Calculations on Zr2Rh2BiSb (P-4m2, tetragonal) with r²SCAN (remark: doubtful) yield a static relative permittivity of 22.9.
With PBEsol, we obtain for ScCo2Sn (Fm-3m, cubic) a mean atomic volume of 14.3 Å3/atom. Measurements on it find a volume of 14.81 Å³/atom (diffraction).
Calculations on CsNa2F3 (Immm) with PET-MAD-S 1.6 (machine-learned potential) yield a mean atomic volume of 17.2 Å3/atom.
With HSE06@PBE, we obtain for Li2O (Fm-3m) (+4.5% uniaxial strain along [111]) a theoretical min. direct gap of 6.791 eV.
Calculations on SrCo2O3 (Cmmm, orthorhombic) with PBEsol+SOC (remark: doubtful) yield a largest local magnetic moment (spin contribution) of 1.568 μB.
Calculations on SnPtS2Se2 (P-3m1, trigonal) ((0001) plane strained biaxially by +2%) with vdW-DF-cx yield a theoretical energy band gap of 0.00 eV.
With PET-OMat-S (machine-learned potential), we obtain for ordered MgSe0.5Te0.5 (R3m, rhombohedral) a mean atomic volume of 30.6 Å3/atom.
Calculations on Ga3AlP2Sb2 (P3m1) with PET-MAD-S 1.6 (machine-learned potential) yield a bulk modulus of 62 GPa.
With PBEsol, we obtain for VPd (P4/mmm, tetragonal) a θD from the mean sound velocity of 462.4 K.
With PET-OMAD-S+D3(BJ) (machine-learned potential), we obtain for Cu2SnCl6 (R3) (+3% biaxial strain in the (0001) plane) a ΔE vs. the undeformed cell of 7.556 meV/atom and an average of the two in-plane principal stresses (tension taken as positive) of 1.696 GPa.
With HSE06, we obtain for LaAuIn5 (P4/mmm, tetragonal) a mean density of states in a window of roughly ±0.2 eV centred on EF of 0.334 states/eV per atom, a VRH shear modulus G of 26.62 GPa, a Hill-averaged Young's modulus of 69.55 GPa, a c11 of 102.9 GPa, a c12 of 27.46 GPa and a c13 of 43.86 GPa.
Calculations on Zr2W2C3 (Imm2) (on the lattice of Ti2W2C3) with r²SCAN yield an e-ph coupling constant of 0.561 and a mean free path of electrons at 300 K of 4.464 nm.
Calculations on A15 Nb3Bi with r²SCAN yield a νH of 0.314, a longitudinal acoustic velocity (polycrystalline average) of 5.000 km/s, a polycrystalline shear wave velocity of 2.602 km/s and a θD from the mean sound velocity of 323.9 K.
With LDA, we obtain for CaMg2H6 (P4/mmm, tetragonal) ((110) plane strained biaxially by +2.4%) a mean atomic volume of 11.6 Å3/atom.
Calculations on ScAl2N3 (I-4m2, tetragonal) with r²SCAN yield a lattice constant a of 3.202 Å, a cell parameter along the c axis of 13.70 Å, a density of 3.334 g/cc, a mean nearest-neighbor separation of 1.942 Å, a smallest first-neighbour distance of aluminum of 1.914 Å and a maximum first-shell Al–neighbour separation r_max of 1.917 Å.
With LDA, we obtain for ZnPb4SSe4 (Imm2, orthorhombic) a mean atomic volume of 25.5 Å3/atom.
Calculations on Ag3NbS4 (I-43m, cubic) with PBEsol (remark: doubtful: the cell is unstable against strain in DFT) yield a bulk modulus of 70 GPa.
Calculations on ferric niobate (Cmmm, orthorhombic) with r²SCAN (remark: not the ground state) yield a magnetic moment of 0.83 μB/atom.
Calculations on scandium oxysulphide (P-3m1, trigonal) (-4.5% uniaxial deformation along [0001], cell otherwise fixed) with HSE06 yield a theoretical energy band gap of 3.59 eV.
With MACE-MPA-0 (machine-learned potential), we obtain for BaIn2Te2Se2 (C2, monoclinic) a mean atomic volume of 36.4 Å3/atom.
Calculations on Sr2ScNbO6 (R-3, rhombohedral) (in the unit cell of Sr2ScBiO6) with HSE06 (remark: without LO-TO splitting) yield a maximum zone-center phonon frequency (no LO-TO splitting) of 787 cm-1.
Calculations on La4N2S3 (C2/c, monoclinic) (ε_[010] = +3%, uniaxial) with r²SCAN (remark: without LO-TO splitting) yield a maximum zone-center phonon frequency (no LO-TO splitting) of 533 cm-1.
Calculations on RhIr (P-3m1, trigonal) with r²SCAN yield a mean atomic volume of 14.0 Å3/atom.
With HSE06+BSE, we obtain for ordered InTa0.5Nb0.5O4 (P2, monoclinic) ((010) plane strained biaxially by +1.5%) an exciton binding energy (lowest direct state) of 0.605 eV, a photon energy of the first optically allowed exciton resonance of 4.477 eV and an index of refraction n at a wavelength of 589 nm accounting for electron-hole attraction of 2.285.
With LDA, we obtain for Pt2Mo-type VNi2 (Immm, orthorhombic) a mean density of states in a window of roughly ±0.2 eV centred on EF of 0.852 states/eV per atom, an avg. Fermi velocity vF of 3.554 10⁵ m/s, a polarization-averaged intraband plasma energy of 5.449 eV and a directionally averaged resistivity–mean free path product of 6.568 10⁻¹⁶ Ω m².
With PBEsol, we obtain for ordered ZnHf0.5Ti0.5O3 (R3, rhombohedral) a bulk modulus of 198 GPa.
Calculations on ordered NaBr0.75Cl0.25 (Pm-3m, cubic) with SOGGA yield a ΔEf of -1.66 eV atom⁻¹.
With HSE12, we obtain for ordered Mg0.25Cd0.75O (P-43m, cubic) (+1.5% uniaxial deformation along [110], cell otherwise fixed) (remark: without LO-TO splitting) a maximum zone-center phonon frequency (no LO-TO splitting) of 501 cm-1.
With HSE06+D3, we obtain for 2H-tungsten(IV) sulfide a mean atomic volume of 17.9 Å3/atom. Experiment gives it a volume of 17.68 Å³/atom (diffraction).
With AM05+SOC, we obtain for GePbSi3C4Sn (P1, triclinic) (remark: doubtful: it includes the strain energy of another functional's geometry) a ΔEf of 0.46 eV atom⁻¹.
With PBEsol, we obtain for MgCdGe2Bi2As2 (C2) a ΔEf of 0.03 eV atom⁻¹.
Calculations on CBrN (Pmmn) (at 2 GPa) with DD-RSH-CAM yield a theoretical energy band gap of 8.02 eV.